Simulation summary

Q: What does r²SCAN give for orthorhombic ordered Ge0.4Si0.6 [Imm2]?
A: The volume is 21.1 Å³ per atom.

Q: What does PBEsol give for LaScP2 [R-3m]?
A: The volume is 22.2 Å³ per atom.

Q: What does CHGNet 0.3.0 (machine-learned potential) give for hexagonal Ca2IN [P6_3/mmc] (+3% biaxial strain in the (10-10) plane)?
A: The volume is 24.4 Å³ per atom.

Q: What does PBEsol give for tetragonal As2Ga3P [I-4m2] (+2.4% biaxial strain in the (001) plane)?
A: The volume is 22.3 Å³ per atom.

Q: What does mBEEF give for β-barium hexafluorozirconate?
A: The volume is 15.3 Å³ per atom.
In the lab, it shows a volume of 15.02 Å³/atom (293 K, diffraction).

Task: estimate the vdW-DF2 result for RhPtCu2Te8 [C2/m].
Answer: volume 29.5 Å³ per atom

Q: What does r²SCAN+D3(BJ) give for trigonal B2C8HgN8 [P-3m1]?
A: The volume is 16.4 Å³ per atom.

Task: estimate the HSE06 result for orthorhombic MoPtRuTi [Ama2].
Answer: volume 14.9 Å³ per atom

Q: What does PBEsol give for diamond cubic tin (+2.4% biaxial strain in the (001) plane)?
A: The volume is 35.6 Å³ per atom.
When unstrained Sn (Fd-3m) is measured, the volume is 34.19 Å³/atom (diffraction).

Task: estimate the LDA result for NiAs-type titanium arsenide [P6_3/mmc] (at 6 GPa).
Answer: volume 16.0 Å³ per atom

Q: What does PBEsol give for rhombohedral Al3RhS6 [R-3] (-0.8% uniaxial strain along [0001])?
A: The volume is 17.1 Å³ per atom.

Task: estimate the HSE06 result for orthorhombic CaSSeSn [Pmm2].
Answer: volume 25.7 Å³ per atom